| formula | space group | system | measured | theory | remark | computed band gap [eV] |
|---|---|---|---|---|---|---|
| intermetallic BaLaAu4 (11-20) | P6/mmm, no. 191 | 9.5 Å film | - | HISS | - | 0.0 |
| La2Rh2Au | P4/mbm | (100) surface, 7.4 Å film | - | N12 | - | 0.0 |
| Sb3As5Te6 | Pm | - | - | revTPSS | - | 0.0 |
| SrMg2Rh2 | P4/mbm | - | - | optB88-vdW | - | 0.0 |
| Au3Ag6In2 | - | (001) film, about 10 Å thick (on the ordered crystal's own axes), with Bi for the outermost Ag | - | HSE06 | - | 0.0 |
| Sr2Ag2In | - | (101) film, about 9 Å thick (on the ordered crystal's own axes), with Na for the outermost Sr | - | r²SCAN | - | 0.0 |
| Tl2PtCl6 (thallium platinum chloride) | Fm-3m, no. 225 | (111) surface plane, 5.6 Å film | - | HSE12s | - | 3.3 |
| α-quartz SiO2 | - | - | band gap 9.0 eV (quartz, approximate) | HSE06@PBE | - | 7.8 |
| 2H-CdI2 | P-3m1, no. 164 | nanosheet, 4 layers | CdI2 (P-3m1): band gap 3.48 eV (an indirect gap, at 77 K, by optical absorption, on a single crystal) | r²SCAN | - | 2.8 |
| Al1 P1 Se2 Te2 | P1, no. 1 | - | - | WC | doubtful: it relaxed to a cell whose proportions differ from the given one's by over 8% | 0.4 |
| intermetallic MoRu2 | - | slab model of the (0001) surface, about 13 Å thick, with Fe for the outermost Ru | - | HSE06 | - | 0.0 |
| intermetallic SrZn2 (10-10) | P6_3/mmc, no. 194 | 10.0 Å film | - | HSE06 | - | 0.0 |
| Ca4ZnAl | P4/mmm | (110) surface, 13.0 Å film | - | HSE06 | - | 0.0 |
| intermetallic Hf5Ru6Sn (001) | Immm, no. 71 | 6.8 Å film | - | PBEsol | - | 0.0 |
| SrPd4Si2 (strontium palladium silicide) | P4_2/mnm, no. 136 | (001) surface plane, 3.8 Å film | - | r²SCAN+SOC | - | 0.0 |
| Al3PAs2 | P63mc | (10-10) surface, 6.9 Å film | - | HSE06 | - | 2.3 |
| F2 O6 P2 Ti1 | P-3, no. 147 | nanosheet, 2 layers | - | LDA | - | 3.1 |
| intermetallic CaMgAu2 | P4/mmm, no. 123 | - | - | HSE06 | - | 0.0 |
| intermetallic NbMo | P4/nmm, no. 129 | - | - | WC | - | 0.0 |
| B2 ScPt (110) | Pm-3m, no. 221 | 9.2 Å film | bulk ScPt (CsCl type, Pm-3m): band gap 0 eV (a metal, no gap) | r²SCAN | - | 0.0 |
| NbV2Ga2 | - | (001) film, about 10 Å thick ({110} on the underlying tetragonal axes), with Ti for the outermost V | - | r²SCAN | - | 0.0 |
| intermetallic CaHfIrGa | F-43m, no. 216 | - | - | TM | - | 1.1 |
| La3Pd3Ge (lanthanum palladium germanide) | Imm2, no. 44 | (010) surface plane, 8.6 Å film | - | HSE06 | - | 0.0 |
| CaAuCuGe2 (calcium gold copper germanide) | I-4m2, no. 119 | (100) surface plane, 6.3 Å film | - | HSE03 | - | 0.0 |